With GGA-PBEsol, we obtain for substitutional Zr on the Ti site in cubic BaTiO3 (1 in every 8 substituted) a lattice constant a of 4.011 Å, a mean distance from the doped site to its 6 nearest neighbours of 2.077 Å and a change in volume per atom of 2.033 %.
With MACE-MPA-0 (machine-learned potential), we obtain for Hf3Mo2WN6 (P3) a volume of 12 Å³ per atom.
Calculations on the (010) W3Mo2Si10 surface (Fmmm) (7.9 Å thick) with GGA-PBE yield a computed band gap of 0.0 eV.
With PBE+D3(BJ), we obtain for a neutral vacancy on the Hf sublattice in HfSTe (P3m1) (periodic cell with 27 atoms) a mean outward shift of the defect site's first shell of neighbours of 0.093 Å and a largest shift of a host atom of 0.102 Å.
With r²SCAN, we obtain for the (110) B2 CoAl surface (Pm-3m) (10.0 Å thick) a density of states within about 0.2 eV of the Fermi level of 0.525 states/eV per atom.
Calculations on GeCO4 (Cc) with HSE06@PBE yield a computed band gap of 5.2 eV.
Calculations on the (11-20) Ti2PtNiGe2 surface (R3m) (8.1 Å thick) with BLYP (remark: doubtful: it includes the strain energy of another functional's geometry) yield a surface energy of 1.7 J/m².
With GGA-PBE, we obtain for a neutral C vacancy in magnesite (MgCO3) (R-3c) (40-atom cell) a mean outward shift of the defect site's first shell of neighbours of -0.008 Å and a largest shift of a host atom of 0.047 Å.
Calculations on a neutral vacancy on the Mn sublattice in CsMnI3 (P63/mmc) (30-atom supercell, referenced to the pure elements) with MACE-MPA-0 (machine-learned potential) (remark: doubtful) yield a formation energy of 1.2 eV.
Calculations on substitutional N on the Ge site in Si4GeC3 (P-43m) (1 in every 4 substituted) with GGA-PBE yield a density of states within about 0.4 eV of the Fermi level of 0.048 states/eV per atom.
Calculations on Zn3CdS2SeTe (Cm) with Stillinger-Weber (force field) yield a transverse speed of sound in a polycrystal of 2.599 km/s and an elastic Debye temperature of 300.1 K.
With rev-vdW-DF2, we obtain for substitutional Ge on the As site in Al2PAs (P-4m2) (1 in every 8 substituted) a substitution energy of 2.0 eV.
In the lab, As2Se3 (phase not stated) shows a formation enthalpy of -102.6 kJ/mol. Calculations on As2Se3 (C2/m) with PBE+rVV10L (remark: doubtful: it includes the strain energy of another functional's geometry) yield a formation energy of -0.1 eV per atom.
With MS2, we obtain for the (11-20) Al2O3 surface (R-3) (9.7 Å thick) an ionization energy of 7.5 eV.
With r²SCAN, we obtain for a neutral Hf-on-Nb antisite in Hf3Nb2C5 (C2/m) (30-atom cell) a mean outward shift of the defect site's first shell of neighbours of 0.024 Å and a largest shift of a host atom of 0.024 Å.
In experiments on InSb (F-43m), the electron affinity is 4.59 eV. With LDA, we obtain for the (10-10) wurtzite InSb surface (P63mc) (3.9 Å thick) an electron affinity of 3.9 eV.
With GGA-PBE, we obtain for a neutral vacancy on the vanadium sublattice in Cs2SrV4O12 (P4/mmm) (periodic cell with 38 atoms) a mean outward shift of the defect site's first shell of neighbours of -0.099 Å and a largest shift of a host atom of 0.767 Å.
With HSE06@PBE, we obtain for the (11-20) Ga3AlN4 surface (P3m1) (4.8 Å thick) an ionization energy of 6.4 eV.
Calculations on a neutral vacancy on the Al sublattice (site 1 of 2) in GaAl2P3 (P3m1) (periodic cell with 24 atoms) with GGA-PBEsol yield a mean outward shift of the defect site's first shell of neighbours of -0.059 Å and a largest shift of a host atom of 0.137 Å.
With optB88-vdW, we obtain for Sn6Ge2SSe5Te2 (Pm) a computed band gap of 0.9 eV.
Calculations on the (110) NiCuO4 surface (Imma) (6.0 Å thick) with r²SCAN yield a work function of 6.7 eV.
As measured, BN (cubic, F-43m) has an electron affinity of -0.3 eV. With HSE06@PBE, we obtain for the (110) BN surface (F-43m) (9.0 Å thick) an electron affinity of 3.8 eV.
With GGA-PBE, we obtain for a sheet of Hf2ZrSe5Te an ionization energy of 5.1 eV.
Experiment gives bulk Si (4-layer polytype, P63/mmc) a band gap of 1.2 eV (optical transmission). With HSE06@PBE, we obtain for the (0001) lonsdaleite Si surface (9.5 Å layer with hydrogen surface passivation) a computed band gap of 1.5 eV.
Measurements on SnO2 (P42/mnm) find an ionisation energy of 7.9 eV (valence band maximum relative to vacuum). Calculations on the (001) tetragonal rutile SnO2 surface (6.4 Å thick) with GGA-PBEsol yield an ionization energy of 6.9 eV.
With RPBE, we obtain for the (11-20) CsRbH2 surface (R-3m) (10.7 Å thick) (remark: doubtful: it includes the strain energy of another functional's geometry) a surface energy of 0.2 J/m².
Calculations on a neutral Ga-on-Se antisite (site 1 of 3) in a sheet of Al5Ga3Te4Se4 (32-atom cell, from the pure elements) with GGA-PBE (remark: doubtful: it includes the strain energy of another functional's geometry) yield a formation energy of 3.3 eV.
With r²SCAN, we obtain for a neutral N vacancy (site 8 of 8) in Si5GeN8 (Pm) (28-atom cell) a computed widest gap near the Fermi level of 1.321 eV and a computed gap between filled and empty levels of 0.000 eV.
With r²SCAN, we obtain for Hf2ZrCN2 (P3m1) a lattice constant a of 3.248 Å and a lattice constant c of 7.945 Å.
With GGA-PBE, we obtain for Pd2AuAgCu2Sn2 (Pm) a mean distance from Pd to its 12 nearest neighbours of 2.887 Å and a mean distance from Au to its 12 nearest neighbours of 2.869 Å.
Experimentally, Ag2SO4 (Fddd) has a = 5.796, b = 10.224, c = 12.667 Å (diffraction, on the paper's own axes) and a density of 5450 kg/m³ (302 K). With GGA-PBE, we obtain for orthorhombic Ag2SO4 a lattice constant a of 5.658 Å, a lattice constant b of 11.80 Å, a lattice constant c of 12.27 Å, a density of 5.056 g/cm³, a mean distance to the nearest neighbour of 1.727 Å and a shortest distance between two atoms of 1.500 Å.
With r²SCAN, we obtain for substitutional Ge on the Si site (5-fold site) in SrAuSi3 (I4mm) (1 in every 15 substituted) a lattice constant a of 4.428 Å, a lattice constant c of 9.985 Å, a mean distance from the doped site to its 5 nearest neighbours of 2.620 Å and a change in volume per atom of 0.873 %.